{"compound": "rock-salt LiH", "method": "PBE", "incompressibility [GPa]": 36, "experiment": "bulk modulus = 34.8 GPa (polycrystal, 298 K, isothermal, 7Li isotope, Born-Mayer fit, static compression)"}
{"compound": "tetragonal CsPb₂Br₅", "method": "HSEsol, Reuss's bound, as under hydrostatic pressure", "incompressibility [GPa]": 13, "experiment": "bulk modulus = 11.5 GPa (tetragonal layered, high-pressure diffraction)"}